Calculated properties

Within DFT-PBEsol, Si4CSn3 (P-4m2) is found to have a density of states within about 0.4 eV of the Fermi level of 0.280 states/eV per atom.

Within DFT (r2SCAN), Ag substituting for Zn (next to 4 Ca and 4 La) in CaLa2Zn3 (P4/mmm) (1 in 12) is found to have a density of states within about 0.4 eV of the Fermi level of 0.762 states/eV per atom.

In substituting for Sn (site 3 of 3) in NbSn3S7Se (P3m1) (1 in 9) was studied in rVV10, where its density of states within about 0.4 eV of the Fermi level equals 0.402 states/eV per atom.

Br substituting for Se in Ti5Se4 (I4/m) (1 in 12) was studied in r²SCAN+SOC, where its density of states within about 0.4 eV of the Fermi level equals 0.708 states/eV per atom.

Ta3Si4 (I4/mmm) was studied in DFT (r2SCAN), where its density of states within about 0.4 eV of the Fermi level equals 0.402 states/eV per atom.

Heusler NbCo2Al was studied in HSEsol, where its density of states within about 0.4 eV of the Fermi level equals 0.214 states/eV per atom, its spin polarisation near the Fermi level equals 46.98 % and its largest spin moment on one atom equals 1.363 μB. In the lab, it shows an ordered moment of 0.67 μB (for Co).

A neutral As vacancy in Hf6GeAs2 (P31m) (27-atom cell) was studied in DFT-PBEsol, where its density of states within about 0.4 eV of the Fermi level equals 0.539 states/eV per atom.

Within r²SCAN+SOC, an Y-on-Sc substitution (site 3 of 4) in Sc5Ga3 (C2/m) (sublattice concentration 1/20) is found to have a density of states within about 0.4 eV of the Fermi level of 0.790 states/eV per atom.

Within N12, a neutral Zr vacancy in Sc2ZrCoCu2Al3 (Amm2) (36-atom cell) is found to have a density of states within about 0.4 eV of the Fermi level of 0.869 states/eV per atom.

A neutral Ti-on-W antisite in Zr3TiWSi3 (P-6c2) (32-atom cell) was studied in DFT (LDA), where its density of states within about 0.4 eV of the Fermi level equals 0.602 states/eV per atom.

ordered Na0.125Li0.875 (Im-3m) was studied in hybrid DFT (HSE06), where its density of states within about 0.4 eV of the Fermi level equals 0.374 states/eV per atom and its energy of mixing from Na and Li in the Im-3m structure equals 25.85 meV/atom.

Within hybrid DFT (HSE06), ZrNbGe2Sb2 (P4mm) is found to have a density of states within about 0.4 eV of the Fermi level of 0.248 states/eV per atom.

ordered TaWSe2.5Te1.5 (P1) was studied in r²SCAN+rVV10, where its density of states within about 0.4 eV of the Fermi level equals 0.434 states/eV per atom.

Within hybrid DFT (HSE06), a neutral vacant Pt site in Sc4Pt2AuAg (R-3m) (periodic cell with 32 atoms) is found to have a density of states within about 0.4 eV of the Fermi level of 0.516 states/eV per atom.

Mg4Pd5Au4 (P-1) was studied in hybrid DFT (HSE06), where its density of states within about 0.4 eV of the Fermi level equals 0.279 states/eV per atom.

A Pb-on-Nb substitution (site 2 of 2) in monoclinic Nb6C5 (C2/m) (sublattice concentration 1/18) was studied in r²SCAN+SOC, where its density of states within about 0.4 eV of the Fermi level equals 0.347 states/eV per atom.

Within HSE12s, a neutral vacant Y site in YAu2Si2 (I4/mmm) (periodic cell with 25 atoms) is found to have a density of states within about 0.4 eV of the Fermi level of 0.240 states/eV per atom.

Sn substituting for Zn in Mg6ZnAl (C2/m) (1 in 4) was studied in optB88-vdW, where its density of states within about 0.4 eV of the Fermi level equals 0.380 states/eV per atom.

Hf substituting for W in VWGeSi3 (Amm2) (1 in 6) was studied in r²SCAN-L, where its density of states within about 0.4 eV of the Fermi level equals 0.321 states/eV per atom.

Within DFT-PBEsol, a Tl-on-Al substitution (site 2 of 3) in Y2MnPt3Al4 (C222) (sublattice concentration 1/12) is found to have a density of states within about 0.4 eV of the Fermi level of 0.619 states/eV per atom, a spin polarisation near the Fermi level of -12.18 %, a net spin moment of the cell of 7.205 μB and a largest spin moment on one atom of 2.718 μB.

Within rVV10, TiTe (P4/nmm) is found to have a density of states within about 0.4 eV of the Fermi level of 0.860 states/eV per atom.

Within DFT (r2SCAN), a neutral Ti vacancy in TiPdZn2 (F-43m) (32-atom cell) is found to have a density of states within about 0.4 eV of the Fermi level of 0.542 states/eV per atom.

A neutral H interstitial in BaAlP2O8 (P-3m1) (36-atom cell) was studied in WC, where its density of states within about 0.4 eV of the Fermi level equals 0.415 states/eV per atom.

A Ru-on-Co substitution in Co2FeAl (Fm-3m) (Ru doping level: 6.25%) was studied in SCAN+rVV10, where its density of states within about 0.4 eV of the Fermi level equals 0.315 states/eV per atom, its spin polarisation near the Fermi level equals 27.43 %, its net spin moment of the cell equals 39 μB and its largest spin moment on one atom equals 2.904 μB.

Within hybrid DFT (HSE06), Y substituting for La (site 2 of 2) in La3Co2Ni4 (C2/m) (1 in 9) is found to have a density of states within about 0.4 eV of the Fermi level of 0.466 states/eV per atom.

Within r²SCAN+rVV10, a neutral vacant C site (site 3 of 4) in Hf5TiC6 (P4/mmm) (periodic cell with 48 atoms) is found to have a density of states within about 0.4 eV of the Fermi level of 0.169 states/eV per atom.

A neutral vacant Si site in TiSi (Cmmm) (periodic cell with 32 atoms) was studied in r²SCAN+rVV10, where its density of states within about 0.4 eV of the Fermi level equals 0.601 states/eV per atom.

Within DFT-PBEsol, a neutral Pt-on-Zn antisite (site 3 of 3) in PtZn3 (C2/m) (periodic cell with 32 atoms) is found to have a density of states within about 0.4 eV of the Fermi level of 0.314 states/eV per atom.

Within DFT (r2SCAN), a Ru-on-Sb substitution in Cu3SbS4 (Pmn2_1) (sublattice concentration 1/4) is found to have a density of states within about 0.4 eV of the Fermi level of 0.287 states/eV per atom.

WPd2Ag (P4/mmm) was studied in AM05, where its density of states within about 0.4 eV of the Fermi level equals 0.538 states/eV per atom.

Within HISS, a La-on-Sr substitution in SrPt2Si (P3_212) (sublattice concentration 1/9) is found to have a density of states within about 0.4 eV of the Fermi level of 0.306 states/eV per atom.

Within mBEEF, a Ge-on-Al substitution in TaPt6Al (P4/mmm) (sublattice concentration 1/4) is found to have a density of states within about 0.4 eV of the Fermi level of 0.379 states/eV per atom.